Ti$_3$SSe$_3$Te$_2$ (space group P3m1) | r²SCAN+D3(BJ) | enthalpy of formation: -1.19 eV per atom
ordered AlAs$_{0.25}$Sb$_{0.75}$ (space group P3m1), uniaxial strain ∥ [0001]: +3%, transverse dimensions constant | r²SCAN | nearest-neighbor distance averaged over all atoms: 2.618 Å | minimum distance from As to its nearest neighbors: 2.524 Å | longest As–X distance (X = first-shell neighbor): 2.586 Å
IrCu$_2$Al$_4$ (space group Cmmm) | HSE | density of electronic states g(E) within roughly 0.2 eV on either side of the Fermi level: 0.186 states/eV per atom
CrCu$_3$As$_2$ (space group P$\bar{4}$m2) | GGA-PBEsol (remark: without LO-TO splitting) | top zone-centre optical mode: 280 cm-1
SnCd$_4$Se$_2$Te$_3$ (space group R3m) | BLYP | density of electronic states g(E) within roughly 0.2 eV on either side of the Fermi level: 0.145 states/eV per atom
SnCu (space group R$\bar{3}$m) | PET-OMat-S (machine-learned potential) | V/N: 19.1 Å3/atom [lab value: SnCu (P63/mmc): volume 19.33 Å³/atom (diffraction)]
CaCu$_4$Cd (space group F$\bar{4}$3m), at the lattice parameters of CaCu$_4$In | GGA-PBEsol | density of electronic states g(E) within roughly 0.2 eV on either side of the Fermi level: 0.585 states/eV per atom
CoIn4 (space group Ccce), on the lattice of CoSn4 | HSE (remark: doubtful) | spin polarization around the Fermi energy: -2.26 % | highest spin moment of any atom: 1.940 μ_B
InSb (space group I4/m), at the lattice parameters of InBi | r²SCAN (remark: without LO-TO splitting) | top zone-centre optical mode: 117 cm-1 [lab value: unstrained InSb (F-43m): highest zone-centre phonon 179.5 cm⁻¹ (300 K, THz-TDS and far-FTIR reflectivity)]
WTa3 (space group Cmmm) | DFT-LDA | density of electronic states g(E) within roughly 0.2 eV on either side of the Fermi level: 1.000 states/eV per atom | average band velocity magnitude at E$_F$: 5.281 10⁵ m/s
Cd$_2$Be$_3$S$_3$Se$_2$ (space group R3m) | GGA-PBEsol | Debye temperature from elastic constants: 333.8 K
BaCu$_2$Ni (space group R3m) | r²SCAN+SOC | V/N: 20.5 Å3/atom
VRuNi (space group P-6m2) | optB86b-vdW | density of electronic states g(E) within roughly 0.2 eV on either side of the Fermi level: 1.004 states/eV per atom | average band velocity magnitude at E$_F$: 2.841 10⁵ m/s
KBeBr$_3$ (space group Cmc2$_1$) | MS1 | enthalpy of formation: -1.48 eV per atom
TiRu$_2$Al$_3$ (space group P4/mmm) | GGA-PBEsol | ab-plane ρ × λ: 8.465 10⁻¹⁶ Ω m² | bulk resistivity × MFP, c direction: 18.71 10⁻¹⁶ Ω m² | ν (Hill average): 0.274 | polycrystalline P-wave velocity: 6.633 km/s | transverse elastic wave velocity in the polycrystal: 3.704 km/s | Debye temperature from elastic constants: 507.7 K
Sr$_2$SnO$_2$SeS (space group Cm) | mTASK | calculated electronic band gap: 3.52 eV
Sc$_2$RhSn (space group P4/mmm) | r²SCAN | ab-plane ρ × λ: 15.92 10⁻¹⁶ Ω m² | bulk resistivity × MFP, c direction: 15.04 10⁻¹⁶ Ω m²
CsNa4CuO2Se (space group P4/mmm) | GGA-PBEsol (remark: without LO-TO splitting) | top zone-centre optical mode: 652 cm-1
ordered NbW$_{0.5}$Mo$_{4.5}$ (space group Immm) | r²SCAN (remark: doubtful) | NbMo$_3$–WMo$_3$ mixing energy (Immm endmembers as reference): -3.296 meV/atom
NdHI$_2$ (space group P6$_3$/mmc), at the lattice parameters of LaHI$_2$ | r²SCAN+D3(BJ) | magnetic moment per atom: 0.75 Bohr magnetons per atom
BaSrPdAg (space group Amm2), -1% isotropic strain within the (001) plane | HSE | density of electronic states g(E) within roughly 0.2 eV on either side of the Fermi level: 0.451 states/eV per atom | average band velocity magnitude at E$_F$: 5.571 10⁵ m/s | ΔE vs. the undeformed cell: 1.022 meV/atom | average in-plane normal stress (+ tensile, − compressive): -0.521 GPa
Cd$_2$Hg$_2$ZnSe$_5$ (space group Cm), +0.75% isotropic strain within the (001) plane | DFT-LDA | ΔE vs. the undeformed cell: 0.516 meV/atom | average in-plane normal stress (+ tensile, − compressive): 0.407 GPa
wurtzite GaP (space group P63mc), +0.75% biaxial strain in the (10-10) plane | r²SCAN+D3(BJ)-ATM | V/N: 20.3 Å3/atom [lab value: unstrained GaP (F-43m): volume 20.24 Å³/atom (diffraction)]
MoIrNiZn (space group I$\bar{4}$m2), at the lattice parameters of TaIrNiZn | PBEsol+DMFT | max. long-lived d moment (PM state): 0.254 μ_B | largest instantaneous d-shell magnetic moment: 1.779 μ_B | quasiparticle mass renormalisation: 1.399
AgCuAl$_6$ (space group Fm$\bar{3}$m) | LDA (VWN) (remark: doubtful) | density of electronic states g(E) within roughly 0.2 eV on either side of the Fermi level: 0.409 states/eV per atom
WNi4Al3 (space group I4/mmm) | GGA-PBEsol | min. optical phonon freq. at Γ (imag. as negative): 67.76 cm-1
Gd3CoSn (space group Pm-3m) | r²SCAN | magnetic moment per atom: 4.49 Bohr magnetons per atom
Ba$_2$CoAgC (space group P4/mmm), at p = 3 GPa | HSE | density of electronic states g(E) within roughly 0.2 eV on either side of the Fermi level: 0.464 states/eV per atom
NaSnSb (space group R3m) | PET-OMat-S+D3(BJ) (machine-learned potential) | modulus of rigidity (Hill average): 14.57 GPa | polycrystalline Young's modulus (Hill): 36.90 GPa | single-crystal elastic constant C11: 53.42 GPa | single-crystal elastic constant C12: 16.07 GPa | single-crystal elastic constant C13: 17.59 GPa | single-crystal elastic constant C33: 33.22 GPa
MgRhCu$_2$ (space group P4/mmm) | r²SCAN | electron-phonon resistivity at 300 K: 8.3 uOhm cm
GaAl$_5$N$_6$ (space group P31m) | RPA@r²SCAN | enthalpy of formation: -1.45 eV per atom
rutile SnO2 (space group P42/mnm), -3% biaxial strain in the (110) plane | r²SCAN | ΔE vs. the undeformed cell: 42.29 meV/atom | average in-plane normal stress (+ tensile, − compressive): -19.32 GPa